When the tetragonal Nb3B2 (100)/cubic RuAl (110) interface is calculated with r2SCAN+rVV10, the work per unit area to separate the interface into two free surfaces is 4.37 J/m2, the shortest interatomic distance across the interface is 2.21 Å and the work function difference (Nb3B2 minus RuAl) is -0.821 eV.

We ran r2SCAN+rVV10 on the AlB2-type YbSi2 (10-11)/hexagonal Cr2AlC (0001) interface and found that its work per unit area to separate the interface into two free surfaces is 3.72 J/m2, its shortest interatomic distance across the interface is 2.31 Å and its work function difference (YbSi2 minus Cr2AlC) is -0.554 eV.

We ran r2SCAN+rVV10 with HSE06 band edges on the trigonal BaMg2As2 (10-11)/cotunnite-type BaH2 (001) heterojunction, lattice match 2 and found that its valence band lineup (BaMg2As2 measured from BaH2) is 1.77 eV and its conduction band lineup (BaMg2As2 measured from BaH2) is -0.537 eV.

When the cubic ScAl3 (100)/hexagonal GaS (0001) interface is calculated with r2SCAN+rVV10, the shortest interatomic distance across the interface is 2.78 Å and the interfacial dipole is -0.334 eV.

We ran r2SCAN+rVV10 on the interface between Ca (001) and TaN-terminated ε-Fe2N-structured Ta2N (10−11) and found that its reversible work per unit area to separate the interface into two free surfaces is 1.83 J/m2, its work of adhesion Wad (at most 2γ_metal) is 1.10 J/m2, its contact angle is 0 ° and its interfacial spacing d is 1.79 Å.

When the trigonal Ag2BaS2 (0001)/cubic SrSe (100) heterojunction is calculated with r2SCAN+rVV10 with HSE06 band edges, the valence band lineup (Ag2BaS2 measured from SrSe) is 0.0861 eV and the conduction band lineup (Ag2BaS2 measured from SrSe) is -0.867 eV.

We ran r2SCAN+rVV10 on zircon-type CaCrO4 and found that its net magnetic moment μ is 0.0 μ_B/atom.

We ran r2SCAN+rVV10 on the cubic LaS (100)/InSe (0001) [P-6m2] interface and found that its shortest interatomic distance across the interface is 3.01 Å and its interfacial dipole is -2.53 eV.

When the trigonal Mg4Ta2O9 (0001)/hexagonal MoSe2 (0001) interface is calculated with r2SCAN+rVV10, the work per unit area to separate the interface into two free surfaces is 0.430 J/m2, the shortest interatomic distance across the interface is 2.82 Å and the interfacial dipole is -0.0201 eV.

When the face-centered cubic Ag (111)/ε-ZnO2H2 (001) interface is calculated with r2SCAN+rVV10 (remark: this method failed a lab check: work of separation), the work per unit area to separate the interface into two free surfaces is 0.803 J/m2.

When the trigonal La2O3 (0001)/hexagonal CaIn2P2 (0001) interface is calculated with r2SCAN+rVV10, the work per unit area to separate the interface into two free surfaces is 0.600 J/m2, the shortest interatomic distance across the interface is 2.83 Å and the interfacial dipole is -1.10 eV.

We ran r2SCAN+rVV10 on the α-Al (100)/cubic YPo (100) interface and found that its work per unit area to separate the interface into two free surfaces is 1.08 J/m2, its shortest interatomic distance across the interface is 2.96 Å and its work function difference (Al minus YPo) is 1.04 eV.

We ran r2SCAN+rVV10 on the hexagonal CuS (0001)/orthorhombic SiSe2 (100) interface and found that its shortest interatomic distance across the interface is 2.60 Å.

We ran r2SCAN+rVV10 on Cmcm TiSi2(001) on P3121 BiPO4(10-10) and found that its shortest interatomic distance across the interface is 1.71 Å.

When the Ru (0001)/ML MoS2 contact is calculated with r2SCAN+rVV10 with HSE06 band edges (remark: this method failed a lab check: a barrier's change between two contacts, against spectra), the n-SBH is 0.649 eV and the p-SBH is 1.43 eV.

When MgS0.5Se0.5/In0.6875Ga0.3125As0.1875P0.8125 on GaAs(110) is calculated with HSE06+SOC, the valence band lineup (MgS0.5Se0.5 measured from In0.6875Ga0.3125As0.1875P0.8125) is -1.78 eV, the calculated energy gap of MgS0.5Se0.5 is 3.84 eV and the calculated energy gap of In0.6875Ga0.3125As0.1875P0.8125 is 1.46 eV.

When the cubic AlP (110)/orthorhombic RuAs2 (001) interface, lattice match 3 is calculated with r2SCAN+rVV10, the work per unit area to separate the interface into two free surfaces is 1.72 J/m2, the shortest interatomic distance across the interface is 2.30 Å and the interfacial dipole is 0.370 eV.

When the stannite-type Cu2CdSnTe4 (001)/tetragonal CdZnTe2 (001) [zincblende (100)] heterojunction is calculated with r2SCAN+rVV10 with HSE06 band edges, the valence band lineup (Cu2CdSnTe4 measured from CdZnTe2) is -0.126 eV and the conduction band lineup (Cu2CdSnTe4 measured from CdZnTe2) is -1.14 eV.

We ran r2SCAN+rVV10 on the trigonal SiTe2 (10-10)/cubic ZnTe (110) interface and found that its shortest interatomic distance across the interface is 2.66 Å and its interfacial dipole is -0.177 eV.

When the amorphous Ga0.6Zr0.4O1.03N0.44/GaN insulator-semiconductor interface is calculated with r2SCAN (remark: a learned potential made the glass), the density of the dielectric is 5.17 g/cm^3 and the high-frequency dielectric constant of the insulator is 4.59.

We ran r2SCAN+rVV10 on the cubic InP (100)/trigonal PtS2 (0001) interface and found that its work per unit area to separate the interface into two free surfaces is 0.347 J/m2, its shortest interatomic distance across the interface is 2.78 Å and its interfacial dipole is -0.0707 eV.

We ran HSE06 on wurtzite-derived Mg2N3P and found that its calculated band gap is 5.1 eV. Measurements on it find a band gap of 5.3 eV (powder, N K-edge X-ray emission and absorption spectroscopy).

We ran r2SCAN on HfTaC2 [R-3m] and found that its ρ_calc is 13.58 g/cm^3, its energy relative to the most stable decomposition products is -14 meV atom⁻¹, its atomisation energy per atom is 8.32 eV atom⁻¹ and its density of states at the Fermi level is 0.27 per eV per atom. Experimentally, Ta0.5Hf0.5C (alloy, rock salt, Fm-3m) has a density of 13.6 g/cm³ (X-ray diffraction).

We ran r2SCAN+rVV10 on the tetragonal Cu2ZnSiTe4 (001)/cubic PbTiO3 (100) interface and found that its work per unit area to separate the interface into two free surfaces is 0.590 J/m2, its shortest interatomic distance across the interface is 1.95 Å and its interfacial dipole is 0.520 eV.

We ran r2SCAN+rVV10 on TiN(001) on CaF2(111) (fluorite structure) (remark: this method failed a lab check: a work of adhesion's change between two substrates) and found that its reversible work per unit area to separate the interface into two free surfaces is 0.460 J/m2, its work of adhesion Wad (at most 2γ_metal) is 0.459 J/m2 and its contact angle is 138 °.

We ran r2SCAN+rVV10 with HSE06 band edges on the trigonal Pr2O2Se (01-11)/cubic Cu3NbSe4 (100) heterojunction (remark: 4f levels left out) and found that its valence band lineup (Pr2O2Se measured from Cu3NbSe4) is 0.000747 eV and its conduction band lineup (Pr2O2Se measured from Cu3NbSe4) is 0.855 eV.

When Fm-3m NbN(100) on F-43m ScPdSb(100) is calculated with r2SCAN+rVV10, the shortest interatomic distance across the interface is 2.06 Å and the interfacial dipole is -0.799 eV.

We ran r2SCAN+rVV10 on the face-centered cubic Pd (100)/tetragonal Hf5Te4 (110) interface and found that its work per unit area to separate the interface into two free surfaces is 2.78 J/m2, its shortest interatomic distance across the interface is 2.49 Å and its work function difference (Pd minus Hf5Te4) is 1.74 eV.

When Immm RbO(011) on P63/mmc BN(0001) is calculated with r2SCAN+rVV10 with HSE06 band edges, the valence band lineup (RbO measured from BN) is 3.83 eV and the conduction band lineup (RbO measured from BN) is 1.82 eV.

When BaY2F8 [C2/m] is calculated with r2SCAN, the V/N is 14 Å³ per atom.

When the α-SrTa2O6 (001)/cubic InAs (110) heterojunction is calculated with r2SCAN+rVV10 with HSE06 band edges, the valence band lineup (SrTa2O6 measured from InAs) is -2.98 eV and the conduction band lineup (SrTa2O6 measured from InAs) is 1.53 eV.

When the cubic BaS (100)/tetragonal GeO2 (100) interface is calculated with r2SCAN+rVV10, the work per unit area to separate the interface into two free surfaces is 0.554 J/m2, the shortest interatomic distance across the interface is 2.78 Å and the interfacial dipole is -1.30 eV.